DFT-HSE06 gives Mo2F5 (C2/c) (on the lattice of Cr2F5) a largest spin moment on one atom of 2.092 μB.
AM05 predicts that In (Pm-3m) has a volume of 27.4 Å³/atom. In experiments on In (I4/mmm), the volume is 26.14 Å³/atom (diffraction).
HSE06@PBE gives Ba2BiTaO6 (Pmm2) ((001)-plane biaxial strain: +4.5%, cell clamped out of plane) a theoretical band gap of 3.15 eV. In experiments on Ba2BiTaO6 (R-3), the band gap is 3.2 eV (film, 40 nm, optical absorption).
GFN1-xTB (tight binding) predicts that Sn3Si7 (R3m) has a shear modulus (Hill average) of 31.99 GPa, a Young's modulus (Hill average) of 83.21 GPa, an elastic constant C11 of 114.1 GPa, an elastic constant C12 of 45.27 GPa, an elastic constant C13 of 42.17 GPa and an elastic constant C33 of 140.5 GPa.
r2SCAN+D3(BJ) predicts that β-CuCl (uniaxially strained by +1.6% along [1-100], zero transverse strain) has a hole mass (harmonic mean over directions) of 1.155 m_e, an energy relative to the unstrained cell of 1.043 meV/atom and a uniaxial stress, positive in tension of 1.065 GPa. Measurements on unstrained CuCl (F-43m) find a hole mass of 1.8 m_e (single crystal).
r2SCAN+D3(BJ)-ATM predicts that α-MgCl2 (R-3m) (remark: without LO-TO splitting) has a top optical phonon of 351 cm-1.
DFT-PBEsol gives B2 HfCo (Pm-3m) (remark: not the ground state) a mean Fermi velocity of 3.613 10⁵ m/s.
DFT-PBE predicts that a 2D slab of BiP (remark: doubtful: it includes the strain energy of another functional's geometry) has an energy of formation of 0.17 eV/atom.
DFT-PBE gives L12 Fe3Pt (Pm-3m) (under 9 GPa) (remark: doubtful) a net moment of 2.06 μB/atom. In experiments on Fe3Pt (Cu3Au type, Pm-3m) at ambient pressure, the saturation moment per atom is 2.24 μB (0 K, ordered state).
PET-MAD-S 1.6 (machine-learned potential) gives ordered Ga0.5Al0.5P (P3m1) (in the unit cell of GaAlAs2) an elastic constant C44 of 38.13 GPa, a Poisson's ratio (Hill average) of 0.160, a longitudinal speed of sound in a polycrystal of 6.183 km/s, a transverse speed of sound in a polycrystal of 3.934 km/s and an elastic Debye temperature of 453.5 K.
DFT-PBEsol gives NbZrTi2Si4 (Pmmm) an energy of formation of -0.55 eV/atom.
PBEsol0 predicts that beta-Ge3N4 (+3% [0001] uniaxial strain) has a theoretical smallest direct gap of 4.084 eV.
MS2 gives a sheet of VAsBr (on the lattice of TaAsBr) a density of states within about 0.2 eV of the Fermi level of 0.321 states/eV per atom, a spin polarisation near the Fermi level of 98.61 % and a largest spin moment on one atom of 1.032 μB.
DFT-PBEsol predicts that BaCu2As2 (I4/mmm) (under 20 GPa) has a lattice constant a of 4.136 Å, a lattice constant c of 9.538 Å, a density of 8.432 g/cm³, a mean distance to the nearest neighbour of 2.527 Å and a mean distance from the Cu site to its 4 nearest neighbours of 2.370 Å.
PET-OMAD-S+D3(BJ) (machine-learned potential) gives ordered WSe1.25Te0.75 (Cm) a volume of 20.4 Å³/atom.
PET-OMat-S (machine-learned potential) predicts that CrMnPSb (P3m1) has a bulk modulus of 56 GPa.
SCAN gives Hf5Al2C3 (R-3m) (ε_biax = -3.6% in the (0001) plane) (remark: doubtful) a density of states within about 0.2 eV of the Fermi level of 0.280 states/eV per atom.
PBE+rVV10L predicts that Ni3N (P6322) (+1% biaxial strain in the (0001) plane) has a density of states within about 0.2 eV of the Fermi level of 0.584 states/eV per atom, an energy relative to the unstrained cell of 1.561 meV/atom and a mean in-plane stress, positive in tension of 2.568 GPa.
DFT-PBEsol predicts that ordered Ge0.5Si0.5O2 (C2221) has a density of 2.947 g/cm³, a mean distance to the nearest neighbour of 1.666 Å, a lattice constant a of 10.00 Å, a lattice constant b of 10.01 Å, a lattice constant c of 7.415 Å and a mean distance from the Ge site to its 4 nearest neighbours of 1.750 Å.
DFT-PBEsol gives CaY2CrO6 (R-3) a net moment of 0.20 μB/atom.
DFT-HSE06 predicts that Cu2NiSe3 (P-6m2) (under 4.5 GPa) (remark: doubtful: the run may have ended in a false, metastable or unconverged electronic or spin state) has a largest spin moment on one atom of 1.063 μB.
PW91 predicts that WTa3 (P4/mmm) has a theoretical band gap of 0.00 eV.
PBEsol+U gives NaFeO2 (C2/m) a largest spin moment on one atom of 4.168 μB. As measured, NaFeO2 (β, Pna21) has an ordered moment of 4.2 μB (for Fe, 290 K).
PBE+D3(BJ) gives ordered Bi2Se0.5Te2.5 (Cm) an energy of formation of -0.19 eV/atom.
DFT-r2SCAN predicts that Li2Cd5 (P4/mbm) (in the unit cell of Li2Sn5) has a mean distance to the nearest neighbour of 3.071 Å and a mean distance from the Cd site to its 10 nearest neighbours of 3.130 Å.
DFT-PBE gives MgHgF4 (Cmmm) (+1.6% biaxial strain in the (100) plane, other dimensions held) (remark: without LO-TO splitting) a top optical phonon of 434 cm-1.
revPBE predicts that InGaAlP3 (P3m1) has a mean electron mass of 0.13 m_e.
PBE+D3(BJ) predicts that SrLi (Pm-3m) has a density of states within about 0.2 eV of the Fermi level of 1.017 states/eV per atom and a mean Fermi velocity of 4.911 10⁵ m/s.
DFT-PBEsol predicts that B32 LiGa has a volume of 14.5 Å³/atom. In the lab, it shows a volume of 14.67 Å³/atom (diffraction).
DFT-PBE gives TaNbRu2 (I4/mmm) (at 7.5 GPa) a volume of 15.5 Å³/atom.
rev-vdW-DF2 predicts that ordered SnS1.75Se0.25 (P3m1) has a hole mass (harmonic mean over directions) of 0.533 m_e.
MACE-MPA-0 (machine-learned potential) gives Cd2Sb2O7 (Fd-3m) a volume of 12.9 Å³/atom.